Calculated properties

compound	space group	case	theory	remark	computed Eg [eV]	experimental value
hexagonal La2O2S	P-3m1	at 16 GPa	LDA (VWN)	-	3.1	-
Nb2AlC	P63/mmc	on the lattice of Nb2SC	AM05	-	0.0	unstrained Nb2AlC (P63/mmc): band gap = 0 eV (a metal, no gap)
cubic rubidium silver bismuth chloride (Rb2AgBiCl6)	Fm-3m	using the Cs2AgBiCl6 cell parameters	DFT-LDA	-	1.6	-
half-Heusler ScNiSb	-	-	rSCAN	-	0.4	band gap = 0.38 eV (Arrhenius fit of resistivity)
NbSiC2	R3m	-	LAK	-	0.0	-
cubic ordered ZnTe0.25Se0.75	P-43m	-	PBE0@PBE	-	2.7	-
tetragonal ordered Cd0.75Zn0.25S	P-4m2	-	PBEsol0	-	2.7	-
cubic ordered CsI0.25Br0.75	Im-3m	-	HSE06@PBE	-	5.3	-
hexagonal cesium antimonide (Cs3Sb)	P6_3/mmc	-	HSE06@PBE	-	0.6	Cs3Sb (cubic, approximately NaTl type): band gap = 1.6 eV (p-type)
TaNb2CN2	P-6m2	-	DFT-LDA	-	0.0	-
trigonal Ga2AlN3	P3m1	-	r2SCAN meta-GGA	-	2.8	Ga2AlN3 (alloy, P63mc): band gap = 4.09 eV (film, photoluminescence peak)
tetragonal GaBP2	P-4m2	(001) biaxial strain, ε = -1.5%	B3PW91	-	1.3	-
wurtzite InN	P63mc	-2.4% biaxial strain in the (0001) plane, other dimensions held	DFT (PBEsol)	-	0.0	unstrained InN (P63mc): band gap = 0.7 eV (300 K, direct)
tetragonal KLiTe	P4/nmm	under uniaxial strain of +2% in the [001] direction, other dimensions fixed	HSE06 hybrid DFT	-	3.1	-
orthorhombic magnesium selenide (MgSe)	Cmc2_1	-	HSE06@PBE	-	3.6	MgSe (zinc blende, F-43m): band gap = 4.05 eV (300 K)
rock salt calcium sulfide	Fm-3m	-	HSE06 hybrid DFT	-	3.5	band gap = 4.4 eV
trigonal KTiS2	P-3m1	-	DFT (PBEsol)	-	0.0	-
tetragonal ordered Mg0.5Zn0.5Te	P-4m2	(001) biaxial strain, ε = -4.5%	DFT (PBE)	-	1.6	-
alpha-quartz silica	P3_121	(0001) biaxial strain, ε = -0.5%	HSE06@PBE	-	7.7	unstrained SiO2 (quartz, P3121): band gap = 9.0 eV (approximate)
tetragonal ScAg2	I4/mmm	-	DFT (PBE)	-	0.0	-
tetragonal hafnium trialuminide (HfAl3)	I4/mmm	using the TiAl3 cell parameters	DFT (PBEsol)	-	0.0	-
Au2S	Pn-3m	-	r2SCAN meta-GGA	-	2.4	-
6H-silicon carbide	-	+2.4% biaxial (11-20) strain at constant perpendicular cell length	HSE06@PBE	-	2.8	unstrained SiC (6H, P63mc): band gap = 2.86 eV (300 K)
In3As2Sb	I-4m2	-	PBE0	doubtful: the run may have ended in a false, metastable or unconverged electronic or spin state	0.3	-
trigonal TaMoCS	P3m1	-	DFT (PBEsol)	-	0.0	-
monoclinic ordered Mg0.25Cd0.75Te	Cm	-	HSE06@PBE	-	1.8	-
rhombohedral HfSeTe	R3m	-	DFT-LDA	-	0.0	-
cubic Lu3InP	Pm-3m	-	DFT (PBEsol)	-	0.0	-
gamma-copper(I) bromide	-	-	PBEsol0	-	2.2	band gap = 3.08 eV
zinc oxide (ZnO)	-	+1% biaxial (0001) strain at constant perpendicular cell length	DFT (PBE)	-	0.8	unstrained ZnO (hexagonal, P63mc): band gap = 3.35 eV
cubic NaZnN	F-43m	-	DFT (PBEsol)	-	0.0	-
cuprite (cuprous oxide)	-	(001) biaxial strain, ε = +0.5%	HSEsol	-	2.1	unstrained Cu2O (Pn-3m): band gap = 2.1 eV (298 K)